Simulation summary

compound & space group & system & theory & remark & result & experiment \\
\hline
CdCl2 & R-3m & sheet, 2 layers & LDA & - & electron effective mass 0.38 mₑ & - \\
hexagonal barium copper silicide BaCu₂Si & P6₃/mmc & (10-10) facet, 3.6 Å slab & r2SCAN+SOC & - & E_surf 1.15 J/m² & - \\
Zn2SiO4 & I-42d & W substituting for Si, 1 in 4 & r²SCAN & - & theoretical largest energy gap near the Fermi level 3.106 eV; theoretical gap between the highest occupied and lowest unoccupied levels 0.000 eV & undoped Zn2SiO4 (willemite, R-3): band gap 5.4 eV \\
tetragonal Sr-Rh-Au compound Sr₄RhAu & P4/mmm & - & LAK & doubtful: it includes the strain energy of another functional's geometry & ΔHf -0.40 eV atom⁻¹ & - \\
hexagonal nickel carbide (Ni₃C) & P6₃22 & Pd atom occupying a Ni lattice site (Pd_Ni), 1 out of 18 & LDA & - & D(E) averaged from about 0.4 eV below to about 0.4 eV above EF 0.677 states/eV per atom & - \\
Sr2IrO3 & - & (100) film, about 7 Å thick (on the ordered crystal's own axes), with Rh for the outermost Ir & PBEsol+DMFT & - & theoretical band gap 0.00 eV & - \\
tetragonal hafnium oxide & - & Ir atom occupying a Hf lattice site (Ir_Hf), 1 out of 8 & HSE06 & - & theoretical largest energy gap near the Fermi level 2.312 eV; theoretical gap between the highest occupied and lowest unoccupied levels 2.312 eV; total magnetization of the cell 1 Bohr magnetons; largest atomic spin magnetic moment 0.600 Bohr magnetons & undoped HfO2 (phase not stated): band gap 5.8 eV (approximate value) \\
triclinic Mn-Fe-Os compound Mn₁₀FeOs & P1 & - & HSE06 & doubtful: the cells may differ in a second way, such as a distortion that only some of them made, so their differences needn't come from the stated change & excess enthalpy over a mechanical mixture of Cm Mn₅Fe and Cm Mn₅Os 19.52 meV atom⁻¹ & - \\
monoclinic scandium tin telluride Sc₅SnTe₅ & C2/m & (100) facet, 12.2 Å slab & r²SCAN & - & E_surf 1.01 J/m² & - \\
tetragonal Ca₂Sn₂AsP & P4mm & (110) facet, 5.9 Å slab & r²SCAN & doubtful & D(E) averaged from about 0.2 eV below to about 0.2 eV above EF 0.384 states/eV per atom & - \\
Ir-Co compound Ir₄Co & - & (0001)-cut slab, ~11 Å slab cut parallel to {111} of the cubic parent structure, with Ru occupying the outermost Ir sites & r²SCAN & - & D(E) averaged from about 0.2 eV below to about 0.2 eV above EF 1.202 states/eV per atom; near-EF spin polarization -12.98 %; largest atomic spin magnetic moment 1.935 Bohr magnetons & - \\
L21 ZrAu₂In & - & Cu atom occupying an Au lattice site (Cu_Au), 1 out of 16 & r²SCAN & - & ΔE_sub 0.65 eV & - \\
TaNb7N4 & P3m1 & C substituting for N (site 2 of 4), 1 in 16 & r²SCAN & - & D(E) averaged from about 0.4 eV below to about 0.4 eV above EF 0.418 states/eV per atom & - \\
orthorhombic hafnium molybdenum platinum silicide Hf₂MoPtSi₂ & Pmn2₁ & (100) facet, 11.1 Å slab & HSE06 & doubtful: it includes the strain energy of another functional's geometry & E_surf 2.52 J/m² & - \\
tetragonal Sc₂Mn₂CSi₂ & I4/mmm & Ti atom occupying a Sc lattice site (Ti_Sc), 1 out of 10 & PBEsol & - & ΔE_sub 0.30 eV & - \\
cubic Sr-Rh compound Sr₂Rh & Fm-3m & (111) facet, 8.3 Å slab & r2SCAN+D3(BJ) & - & D(E) averaged from about 0.2 eV below to about 0.2 eV above EF 1.046 states/eV per atom & - \\
AlGa3Ge4Se4 & Pm & - & r2SCAN+D3(BJ) & - & Ga–neighbour distance averaged over the 4 closest atoms 2.472 Å; Al–neighbour distance averaged over the 4 closest atoms 2.452 Å & - \\
zircon-type samarium chromate(V) & - & - & PBEsol & - & unit-cell edge length a 7.274 Å; c 6.297 Å; volumetric mass density 5.310 g/cm3; mean nearest-neighbour (NN) spacing 1.792 Å; Cr–neighbour distance averaged over the 4 closest atoms 1.674 Å & a = 7.251, c = 6.356 Å (diffraction) \\
trigonal sodium iridium sulfide NaIrS₂ & P-3m1 & (10-10) facet, 6.3 Å slab & PBEsol & - & E_surf 0.89 J/m² & - \\
tetragonal Ti-Ni compound Ti₅Ni₃ & P4/mmm & (110) facet, 10.5 Å slab & r²SCAN & - & E_surf 1.98 J/m² & - \\
InGa3Se2S2 & P-3m1 & neutral Ga vacancy (next to 1 In and 3 S), 48-atom cell & r2SCAN+D3(BJ) & - & mean radial shift ⟨Δr⟩ of the defect's first neighbours (negative if inward) -0.543 Å; maximum atomic displacement in the host lattice 1.200 Å & - \\
tetragonal scandium bismuth telluride Sc₅Bi₄Te & I4/m & (110) facet, 13.2 Å slab & r²SCAN & - & theoretical band gap 0.00 eV & - \\
orthorhombic potassium silver vanadium selenide K₂AgVSe₄ & Fddd & (100) facet, 7.3 Å slab & r²SCAN & - & E_surf 0.74 J/m² & - \\
hexagonal Mn₃GeSn₂ & P6/mmm & Sb atom occupying a Sn lattice site (Sb_Sn), 1 out of 12 & r²SCAN & - & unit-cell edge length a 5.203 Å; c 4.614 Å; average distance from the impurity site to the 9 nearest atoms 2.842 Å; per-atom volume change ΔV/V0 -0.042 % & - \\